Simulation summary

| formula | space group | functional | result | lab value |
|---|---|---|---|---|
| monoclinic Pb₂Cl₃F | #13 | DFT-HSE06 | calculated least direct gap 4.50 eV; density 5.31 g/cm³; energy above competing phases 52 meV/atom | - |
| tetragonal Li₄I₂BrCl | #82 | DFT-HSE06 | calculated least direct gap 5.49 eV | - |
| Nb3Cl7 | Cm | DFT-HSE06 | calculated least direct gap 1.08 eV | - |
| monoclinic CuLuTe₂ | #10 | DFT-HSE06 | calculated least direct gap 1.22 eV | - |
| B1 silver monobromide | - | DFT-HSE06 | calculated least direct gap 3.68 eV; density 6.27 g/cm³; energy above competing phases 35 meV/atom | density 6.4772 g/cm³ (bromargyrite, rock salt, 299 K, X-ray diffraction); AgBr (phase not stated): smallest direct gap 4.44 eV (4.2 K, exciton peak plus binding energy, optical absorption) |
| monoclinic AgBaP₇ | #4 | DFT-HSE06 | calculated least direct gap 2.40 eV | - |
| orthorhombic NaPO₃ (sodium metaphosphate) | #19 | DFT-HSE06 | calculated least direct gap 7.03 eV; density 2.48 g/cm³ | NaPO3 (phase not stated): density 2.48 g/cm³ (288 to 298 K) |
| KLiSO4 | P63 | DFT-r2SCAN | calculated least direct gap 6.19 eV | - |
| orthorhombic NbSr₂O₃N | #39 | r²SCANh | calculated least direct gap 2.33 eV; density 5.30 g/cm³; energy above competing phases -20 meV/atom | - |
| orthorhombic SnTiS₃ | #62 | DFT-HSE06 | calculated least direct gap 0.84 eV | - |
| tetragonal BaI₂ (barium diiodide) | #129 | DFT-HSE06 | calculated least direct gap 3.75 eV | - |
| orthorhombic GeS | Pnma | DFT-HSE06 | calculated least direct gap 0.69 eV | smallest direct gap 1.6 eV (single crystal, room-temperature absorption) |